First-principles data

rhombohedral CeRbS2 (space group R-3m) / PET-OMat-S (machine-learned potential) / volume 30 Å³/atom [experiment: volume 29.77 Å³/atom (293 K, diffraction)]
hexagonal ordered SrAgP0.5Sb0.5 (space group P-6m2), at 1.5 GPa / hybrid DFT (HSE06) / calculated smallest direct gap 0.380 eV
orthorhombic Co3Ag3Mo2 (space group Amm2), +3% [010] uniaxial strain, lateral dimensions fixed / DFT (r2SCAN) / magnetic moment 0.6 μB/atom
rhombohedral Mo2TaN3 (space group R32) / PET-MAD-S 1.6 (machine-learned potential) / shear modulus (Hill average) 117.8 GPa / Young's modulus (Hill average) 303.1 GPa / elastic constant C11 395.3 GPa / elastic constant C12 161.6 GPa / elastic constant C13 138.3 GPa / elastic constant C33 461.5 GPa
tetragonal Ni6TiGe (space group P4/mmm) / hybrid DFT (HSE06) / volume 11 Å³/atom
cubic Al2La6O (space group Fm-3m) / DFT (r2SCAN) / lowest optical phonon at the zone centre (negative if imaginary) 18.27 cm⁻¹
monoclinic Co3Fe2Mn2 (space group Cm) / DFT-PBEsol / calculated band gap 0.0 eV
tetragonal ZrSn2O4 (space group P4_2/mbc) / MACE-MPA-0 (machine-learned potential) / shear modulus (Hill average) 15.33 GPa / Young's modulus (Hill average) 41.89 GPa / elastic constant C11 55.65 GPa / elastic constant C12 52.34 GPa / elastic constant C13 32.16 GPa / elastic constant C33 140.2 GPa